{"formula": "rhombohedral KGeP", "sg": "R3m", "xc": "DFT-PBEsol", "conduction-band effective mass [m0]": 0.31}
{"formula": "orthorhombic V2Hf2CN2", "sg": "Imm2", "case": "at the lattice parameters of Hf2Nb2CN2", "xc": "PBEsol+DMFT", "calculated energy gap [eV]": 0.0}
{"formula": "YRuRh2C", "sg": "P4/mmm", "xc": "MS1", "volume per atom [A^3/atom]": 14}
{"formula": "Sc2InTe", "sg": "R3m", "xc": "DFT-PBEsol", "E_form [eV/atom]": -0.7}
{"formula": "LaAuSO2", "sg": "P21", "case": "-1.2% biaxial strain in the (001) plane", "xc": "MACE-MPA-0 (machine-learned potential)", "remark": "doubtful: this method may have relaxed the cell to another structure than the given one", "volume per atom [A^3/atom]": 20}
{"formula": "trigonal Pt2TiS3Se3", "sg": "P3m1", "case": "-4.5% isotropic strain within the (0001) plane", "xc": "r2SCAN+D3(BJ)", "lattice constant a [Å]": 3.420, "length of lattice vector c [Å]": 17.64, "density [g/cm^3]": 7.167, "average nearest-neighbour interatomic distance [Å]": 2.416, "shortest S–neighbor distance in the first coordination shell [Å]": 2.369, "distance from S to its farthest first-shell neighbor [Å]": 2.396}
{"formula": "tetragonal Zr2HfSiO8", "sg": "P-42m", "case": "at the lattice parameters of HfZr2TiO8", "xc": "DFT-PBEsol", "lowest Γ-point phonon frequency excluding acoustic modes (imaginary reported as negative) [cm⁻¹]": 87.85, "average high-frequency dielectric constant": 5.026, "n∞ (orientational average)": 2.242, "double refraction (ne − no)": -0.010}
{"formula": "orthorhombic Sc2ZrPt3 intermetallic", "sg": "Immm", "xc": "DFT-PBEsol", "E_form [eV/atom]": -1.1}
{"formula": "WNi4Al3", "sg": "I4/mmm", "xc": "DFT-HSE06", "calculated energy gap [eV]": 0.0}
{"formula": "tetragonal hafnium zirconium germanide HfZrGe", "sg": "P4/nmm", "xc": "BEEF-vdW", "volume per atom [A^3/atom]": 20}
{"formula": "tetragonal rubidium strontium arsenide RbSrAs", "sg": "P4/nmm", "xc": "DFT-r2SCAN", "conduction-band effective mass [m0]": 0.25}
{"formula": "orthorhombic IrNiRu2Sr2As4", "sg": "C222", "xc": "DFT-HSE06", "volume per atom [A^3/atom]": 19}
{"formula": "hexagonal indium gallium selenide InGaSe3", "sg": "P63/mmc", "xc": "MACE-MPA-0 (machine-learned potential)", "B0 [GPa]": 54}
{"formula": "HfZr2Cu", "sg": "P4/mmm", "xc": "PET-OMat-S (machine-learned potential)", "elastic stiffness c44 [GPa]": 67.37, "Voigt-Reuss-Hill Poisson ratio ν_VRH": 0.294, "longitudinal sound velocity vl (polycrystalline) [km/s]": 4.410, "shear sound speed (polycrystalline) [km/s]": 2.382, "θD^el [K]": 291.5}
{"formula": "cubic MgYAuAg intermetallic", "sg": "F-43m", "xc": "DFT-HSE06", "calculated energy gap [eV]": 0.0}
{"formula": "orthorhombic Sr2PdGa3 intermetallic", "sg": "Pmm2", "xc": "optB88-vdW", "remark": "doubtful: it relaxed to a cell whose proportions differ from the given one's by over 8%", "E_form [eV/atom]": -0.6}
{"formula": "hexagonal magnesium zirconium gold silicide MgZrAu2Si2", "sg": "P-6m2", "xc": "DFT-PBEsol", "volume per atom [A^3/atom]": 17}
{"formula": "beta-Si3N4", "sg": "P63/m", "case": "+1.12% shear strain between [0001] and [1-100]", "lab value": "Si3N4 (β, P63/m): refractive index 2.05 (at 589 nm, least principal value, depends strongly on additives or impurities); unstrained Si3N4 (P63/m): electronic permittivity 4", "xc": "DFT-r2SCAN", "lowest Γ-point phonon frequency excluding acoustic modes (imaginary reported as negative) [cm⁻¹]": 185.1, "average high-frequency dielectric constant": 4.005, "n∞ (orientational average)": 2.001}
{"formula": "B2PAs", "sg": "P-4m2", "xc": "DSH", "calculated energy gap [eV]": 1.8}
{"formula": "hexagonal HfNiSn intermetallic", "sg": "P63/mmc", "xc": "DFT-HSE06", "density of states within about 0.2 eV of the Fermi energy [states/eV per atom]": 0.677}
{"formula": "tetragonal TiAlCu2 intermetallic", "sg": "P4/nmm", "xc": "DFT-r2SCAN", "E_form [eV/atom]": -0.2}
{"formula": "cubic Nb6VAl intermetallic", "sg": "Pm-3", "xc": "PET-MAD-S 1.6 (machine-learned potential)", "VRH shear modulus G [GPa]": 41.04, "Hill-averaged Young's modulus [GPa]": 112.2, "elastic stiffness c11 [GPa]": 184.1, "elastic stiffness c12 [GPa]": 119.5, "elastic stiffness c44 [GPa]": 48.18, "Voigt-Reuss-Hill Poisson ratio ν_VRH": 0.367}
{"formula": "SrCdCu4O6", "sg": "Pmm2", "xc": "DFT-HSE06", "density of states within about 0.4 eV of the Fermi energy [states/eV per atom]": 0.217}
{"formula": "monoclinic Zr8AgAuIn2 intermetallic", "sg": "C2/m", "case": "+3% (001) biaxial strain, out-of-plane dimension fixed", "xc": "DFT-r2SCAN", "average nearest-neighbour interatomic distance [Å]": 3.162, "shortest Zr–neighbor distance in the first coordination shell [Å]": 3.157, "distance from Zr to its farthest first-shell neighbor [Å]": 3.231}